Computed values

Q: What does Boltzmann equation in PET-MAD, on a structure that the potential relaxed and DFT didn't give for monoclinic Zn3P2O8 [C2/c] (temperature: 300)?
A: The share of the lattice thermal conductivity that is tunnelling between modes at 300 K by the Boltzmann equation in a learned potential is 16.43 %, the share of the heat-carrying phonons' scattering that is by four-phonon collisions at 300 K by the Boltzmann equation in a learned potential is 25.3 %, the free path beyond which half of the heat is carried at 300 K by the Boltzmann equation in a learned potential is 14.0 nm, the lattice thermal conductivity along a at 300 K by the Boltzmann equation in a learned potential is 1.97 W/(m K), the lattice thermal conductivity along b at 300 K by the Boltzmann equation in a learned potential is 2.19 W/(m K) and the lattice thermal conductivity along c at 300 K by the Boltzmann equation in a learned potential is 1.71 W/(m K).

Task: estimate the DFT-r2SCAN result for rhombohedral IrRu3Bi4O14 [R-3m].
Answer: density 9.38 g/cm³, energy above competing phases 6 meV/atom, cohesive energy 4.60 eV/atom and states at Fermi level 0.28 per eV per atom

Task: estimate the r2SCAN+rVV10 result for cubic ordered Ba0.5Sr0.5O [Fd-3m].
Answer: net magnetic moment 0.00 μB per atom

Task: estimate the ensemble Monte Carlo (on r2SCAN's valleys corrected by HSE06) result for double perovskite InSr2SbO6.
Answer: mean velocity of electrons over their first 50 nm at 300 kV/cm 1.53 10⁷ cm/s and drift velocity of electrons at 300 kV/cm 1.59 10⁷ cm/s

Task: estimate the derived from AMSET without the carriers' screening of phonons (r2SCAN's bands fitted to HSE06's, with spin-orbit coupling), and from the phonons' Boltzmann equation (r2SCAN+rVV10) result for hexagonal InTe [P6_3/mmc] (temperature: 300).
Answer: peak figure of merit with holes at 600 K for the lattice scaled from 300 K 0.19

Task: estimate the DFT-r2SCAN result for the (0001) facet of hexagonal AlTaB4 [P6/mmm].
Answer: surface energy 1.32 J/m²

Task: estimate the r2SCAN+rVV10 result for orthorhombic BeGeN2 [Pmc2_1].
Answer: shear modulus 159 GPa and Young's modulus 383 GPa

Q: What does DFT-r2SCAN give for orthorhombic NiLa2Te6 [Amm2]?
A: The formation energy is -1.08 eV per atom.

Q: What does r2SCAN+U+rVV10 give for Ba2CuF6 [Cmce]?
A: The bulk modulus is 68 GPa.

Q: What does r2SCAN+rVV10 give for CsBa3 [Fm-3m]?
A: The volume is 70.7 Å³ per atom.

Task: estimate the r2SCAN+rVV10 result for orthorhombic Cd2HgSeS2 [Imm2].
Answer: volume 26.3 Å³ per atom

Task: estimate the HSE06 with spin-orbit coupling where it matters, at 300 K result for ZnSi2As2 [I41/amd].
Answer: density-of-states mass of the electrons in HSE06 0.12 mₑ

Task: estimate the r2SCAN+rVV10 with independent particles and HSE06's gap result for hexagonal DyHS [P-6m2].
Answer: spread of the onset of absorption between polarisations 1.05 eV, electronic permittivity by independent particles 6.85, limiting solar efficiency of a film 500 nm thick 3.1 % and absorption coefficient at 589 nm 0.00 per μm

Task: estimate the r2SCAN+rVV10 result for the (0001) surface of Sc4Te3I2 [P-3m1].
Answer: surface energy 0.12 J/m²

Task: estimate the DFT-r2SCAN result for tetragonal Zn3Co [I4/mmm].
Answer: net magnetic moment 0.26 μB per atom

Task: estimate the HSE06+D3 result for rhombohedral As2Se3 [R-3m].
Answer: volume 21.6 Å³ per atom
Experiment gives As2Se3 (P21/c) a volume of 25.62 Å³/atom (diffraction).

Task: estimate the linear response in r2SCAN result for Ba4Pt5Cd [C2/m].
Answer: electron-phonon coupling λ in r2SCAN 0.14

Q: What does DFT-r2SCAN give for trigonal Mg2CaSb2 [P-3m1]?
A: The volume is 28.5 Å³ per atom.
As measured, it has a volume of 28.51 Å³/atom (diffraction).

Task: estimate the DFT-r2SCAN result for tetragonal MnB [I4_1/amd].
Answer: largest atomic moment 2.25 μB, magnetisation 1.52 T, size of the spin polarisation at Fermi level 6 % and lead of parallel spins over the best other order 11 meV per magnetic atom
Measurements on MnB (Pnma) find a saturation moment per atom of 0.96 μB (0 K).

Q: What does DFT-r2SCAN give for tetragonal PtO [P4_2/mmc]?
A: The bulk modulus is 211 GPa.

Q: What does r2SCAN+U give for orthorhombic VO2F [Cmm2]?
A: The shear modulus is 22 GPa and the Young's modulus is 52 GPa.

Task: estimate the r2SCAN+rVV10 result for Mg2Zr3N5 [I4/mmm].
Answer: formation energy -1.74 eV per atom

Task: estimate the AMSET without the carriers' screening of phonons (r2SCAN's bands fitted to HSE06's, with spin-orbit coupling) result for cubic Be3P2 [P2_13] (temperature: 300, bands: hse06, carriers: electrons, doping: 19).
Answer: Seebeck coefficient with 10¹⁹ electrons per cm³ at 300 K by AMSET -466 μV/K, peak power factor with electrons at 300 K by AMSET 74.9 μW/(cm K²), peak power factor with electrons at 300 K by AMSET along the best axis 74.9 μW/(cm K²), ratio of the best axis's peak power factor with electrons at 300 K by AMSET to the worst axis's at that doping 1.0 and peak figure of merit with electrons at 300 K for an assumed lattice 1.49

Q: What does DFT-r2SCAN give for the (11-20) surface of TiFe3Si2 [P-3m1] (no spin)?
A: The surface energy is 2.77 J/m².

Task: estimate the r2SCAN+rVV10, for the best-conducting or the mean polarisation result for orthorhombic Ag4Ba4Li2K2Po3Te9 [Pmm2] (wavelength: 633, thickness: 10).
Answer: energy of the lowest plasmon for the best-conducting or the mean polarisation 2.12 eV

Task: estimate the DFT-r2SCAN result for rhombohedral ordered In0.5Al0.5Te [R3m].
Answer: formation energy -0.46 eV per atom

Task: estimate the DFT-r2SCAN result for the (100) surface of MnIn [P4/mmm].
Answer: surface energy 0.98 J/m²

Q: What does DFT-r2SCAN give for the (001) facet of tetragonal AuCuZr2Hf2 [P4/mmm]?
A: The work function is 4.47 eV.

Task: estimate the DFT-r2SCAN result for the (10-14) surface of As2Te2O9 [R-3c].
Answer: surface energy 0.57 J/m²

Task: estimate the DFT-r2SCAN result for the (100) facet of triclinic ordered CuBTe0.25Se1.75 [P1].
Answer: surface energy 0.22 J/m²

Task: estimate the PBE0 result for Lu6HfO11 [Cmc21].
Answer: theoretical band gap 6.13 eV

Q: What does DFT-r2SCAN give for tetragonal AlCuO2 [I-4m2]?
A: The formation energy is -2.13 eV per atom.